| Formula | Space group | Case | experimental value | Method | Remark | Result |
|---|---|---|---|---|---|---|
| AlN | - | (0001) in-plane biaxial strain of -0.75% | unstrained AlN (2H, P63mc): band gap = 6.2 eV (direct) | r2SCAN+D3(BJ) | - | calculated band gap 5.13 eV |
| SiGe | R-3m | on the lattice of SiSn | - | optB88-vdW | doubtful | density of states within about 0.2 eV of the Fermi level 0.054 states/eV per atom |
| GaIn$_{2}$YO$_{6}$ | P$\bar{6}$m2, hexagonal | - | - | DFT-PBE | - | bulk modulus 142 GPa |
| SnPbCs$_{2}$I$_{6}$ | Pmc2$_{1}$, orthorhombic | - | CsPb0.5Sn0.5I3 (alloy, Pnma): band gap = 1.34 eV (film, optical absorption) | HSE06@PBE | doubtful: the k-points may have missed a band edge, or a crossing of bands | calculated band gap 2.70 eV |
| BiSbS$_{3}$ | Immm, orthorhombic | - | - | DFT (r2SCAN) | - | density of states within about 0.2 eV of the Fermi level 0.257 states/eV per atom |
| cristobalite-type BPO4 | I-4 | -1.6% biaxial strain in the (001) plane | - | mBJ | - | mean electron mass 0.67 electron masses |
| KNO2 | Imm2 | - | - | PBEsol+D3(BJ) | - | calculated smallest direct gap 2.582 eV |
| Ga4SeS3 | P3m1 | +1.5% biaxial strain in the (0001) plane | - | PBE+D3(BJ) | - | lattice constant a 3.687 Å; lattice constant c 15.42 Å; density 4.152 g/cm³; mean distance to the nearest neighbour 2.390 Å; shortest distance from S to its first shell of neighbours 2.369 Å; longest distance from S to its first shell of neighbours 2.371 Å |
| HfVSe2Te2 | - | sheet | - | DFT-PBE | - | density of states within about 0.2 eV of the Fermi level 0.478 states/eV per atom; spin polarisation near the Fermi level 64.19 %; largest spin moment on one atom 1.365 μB |
| PdTiSi$_{2}$ | P4/mmm, tetragonal | - | - | DFT-PBEsol | without LO-TO splitting | top optical phonon 354 cm⁻¹ |
| Sn$_{8}$CdAu | C222, orthorhombic | - | - | DFT-PBEsol | - | energy of formation -0.05 eV per atom |
| Pb$_{4}$P$_{2}$S$_{5}$Te$_{2}$ | R$\bar{3}$m, rhombohedral | - | - | r2SCAN+rVV10 | - | calculated smallest direct gap 0.284 eV |
| SnPbSi2O8 | Imm2 | at 5 GPa | - | DFT-PBEsol | - | hole mass (harmonic mean over directions) 1.412 m_e |
| Ge$_{2}$V$_{2}$Te$_{5}$ | P$\bar{3}$m1, trigonal | (0001) in-plane biaxial strain of -0.5% | - | rVV10 | - | lattice constant a 4.103 Å; lattice constant c 16.69 Å; density 6.041 g/cm³; mean distance to the nearest neighbour 2.864 Å; shortest distance from Ge to its first shell of neighbours 2.982 Å; longest distance from Ge to its first shell of neighbours 3.016 Å |
| TaTi | Cmmm, orthorhombic | (010) in-plane biaxial strain of +1% | - | DFT (r2SCAN) | - | volume 17.7 Å³ per atom |
| Bi2InSb3Te9 | - | sheet | - | DFT-PBEsol | - | lattice constant a 4.268 Å; lattice constant b 22.17 Å; mean distance to the nearest neighbour 2.995 Å; height between the outermost atoms 7.402 Å |
| WZnO$_{4}$ | P2/c, monoclinic | - | - | PBE0@PBE | - | calculated smallest direct gap 5.386 eV |
| ordered AlAs$_{0.875}$Sb$_{0.125}$ | Pmm2, orthorhombic | - | - | MS2 | doubtful | mean electron mass 0.31 electron masses |
| MoSeTe | P6$_{3}$mc, hexagonal | - | - | DFT (LDA) | - | mean electron mass 0.49 electron masses |
| ordered Ge$_{0.25}$Si$_{0.75}$ | P2/m, monoclinic | (001) in-plane biaxial strain of +0.8% | - | DFT (r2SCAN) | - | energy relative to the unstrained cell 1.686 meV/atom; mean in-plane stress, positive in tension 1.685 GPa |
| rutile GeO$_{2}$ | P4$_{2}$/mnm, tetragonal | (001) in-plane biaxial strain of +1% | - | CHGNet 0.3.0 (machine-learned potential) | - | energy relative to the unstrained cell 1.745 meV/atom; mean in-plane stress, positive in tension 2.500 GPa |
| PVO$_{4}$ | Cmmm, orthorhombic | (001) in-plane biaxial strain of +1.2% | - | DFT-PBEsol | - | lattice constant a 6.238 Å; lattice constant b 6.339 Å; lattice constant c 2.641 Å; density 4.640 g/cm³; mean distance to the nearest neighbour 1.747 Å; shortest distance from O to its first shell of neighbours 1.678 Å |
| β-Ga | - | - | volume = 18.54 Å³/atom (248 K, diffraction) | DFT-PBEsol | - | volume 18.2 Å³ per atom |
| Li$_{4}$PCl | R$\bar{3}$m, rhombohedral | (0001) in-plane biaxial strain of +1% | - | MACE-MPA-0 (machine-learned potential) | - | energy relative to the unstrained cell 1.049 meV/atom; mean in-plane stress, positive in tension 0.858 GPa |